First-principles data

When Co₃PdB₂ in Fmm2, No. 42 (uniaxial [001] strain of -1.5%) is calculated with RPBE, the density of states within about 0.2 eV of the Fermi level is 1.122 states/eV per atom, the spin polarisation near the Fermi level is -57.75 % and the largest spin moment on one atom is 1.065 μB.
We ran B3LYP on Bi₃Sb in R3m, No. 160 (+1.5% equibiaxial strain in (0001)) and found that its calculated band gap is 0.00 eV.
When Li₂CdSiS₄ in I4̄, No. 82 is calculated with MACE-MPA-0 (machine-learned potential), the formation energy is -0.98 eV per atom.
We ran DFT (PBEsol) on CSiO4 in F222 and found that its lowest optical phonon at the zone centre (negative if imaginary) is -153.3 cm⁻¹.
When MoNb5CN5 in P3m1 (at 8 GPa) is calculated with DFT-LDA, the density of states within about 0.4 eV of the Fermi level is 0.487 states/eV per atom.
When rock salt beryllium selenide is calculated with PBEsol+D3, the bulk modulus is 97 GPa. Experiment gives BeSe (zinc blende (B3), F-43m) a bulk modulus of 92.2 GPa (powder, 300 K).
We ran DFT (r2SCAN) on CaZn₂O₃ in P3m1, No. 156 and found that its calculated band gap is 1.25 eV.
We ran r2SCAN+rVV10 on SrCuOS in Cmcm, No. 63 and found that its volume is 18.6 Å³ per atom.